SOGGA predicts that trigonal titanium molybdenum phosphide TiMoP₂ [No. 164] has a volume of 14.2 Å³ per atom. SCAN gives hexagonal rubidium lutetium sulfide RbLuS₂ [No. 194] a volume of 25.8 Å³ per atom. When RbLuS2 (R-3m) is measured, the volume is 26.25 Å³/atom (293 K, diffraction). PBEsol predicts that monoclinic yttrium niobium selenide YNbSe₄ [No. 15] has a formation energy of -1.11 eV per atom. rev-vdW-DF2 gives monoclinic CsKWO₂F₄ [No. 8] (ε_biax = +1.5% in the (001) plane) a volume of 18.0 Å³ per atom. r2SCAN gives half-Heusler NaMgP a density of 2.064 g/cm³, a mean distance to the nearest neighbour of 2.735 Å, a lattice constant a of 6.316 Å and a mean distance from the P site to its 8 nearest neighbours of 2.735 Å. vdW-DF-cx predicts that hexagonal zirconium iridium germanide ZrIrGe [No. 187] has a volume of 16.6 Å³ per atom. PBEsol gives trigonal GeSi₅C₅Sn [No. 156] (ε_biax = +0.8% in the (0001) plane) (remark: without LO-TO splitting) a highest zone-center phonon of 861 cm⁻¹. r²SCAN+D3(BJ)-ATM+SOC predicts that monoclinic BiSb₃S₄Te₂ [No. 8] (under uniaxial strain of +1% in the [010] direction) has a theoretical band gap of 0.34 eV. PET-OMAD-S (machine-learned potential) gives tetragonal Cu₅PdSn₂ intermetallic [No. 139] a transverse speed of sound in a polycrystal of 1.895 km/s and an elastic Debye temperature of 262.8 K. HSE06 gives trigonal ordered Mg₀.₅Hg₀.₅S₀.₂₅Se₀.₇₅ [No. 156] (ε_biax = -3% in the (10-10) plane) a lowest optical phonon at the zone centre (negative if imaginary) of 19.19 cm⁻¹. r²SCAN+SOC predicts that 1T-NbTe₂ has a density of states within about 0.2 eV of the Fermi level of 0.690 states/eV per atom. PET-MAD-S 1.6 (machine-learned potential) predicts that tetragonal potassium niobium fluoride K₂NbF₄ [No. 139] has a volume of 17.3 Å³ per atom. r2SCAN gives cubic molybdenum iridium germanide MoIrGe [No. 216] (keeping the TiIrGe lattice) an electron-phonon coupling constant λ of 0.604 and an electrons' mean free path at 300 K of 3.258 nm. PBEsol gives orthorhombic cadmium beryllium telluride Cd₄BeTe₅ [No. 44] (remark: doubtful) a mean electronic relative permittivity of 8.688, a mean lattice thermal conductivity at 300 K of 3.758 W/(m K), a mean lattice thermal conductivity at 300 K with a single isotope of each element of 3.809 W/(m K) and a long-wavelength refractive index (mean over directions) of 2.947. r2SCAN predicts that orthorhombic barium phosphide Ba₂P [No. 58] has a formation energy of -0.98 eV per atom. PBEsol gives monoclinic ordered MgS₀.₂₅Te₀.₇₅ [No. 8] (ε_biax = -2% in the (001) plane) a theoretical smallest direct gap of 1.832 eV.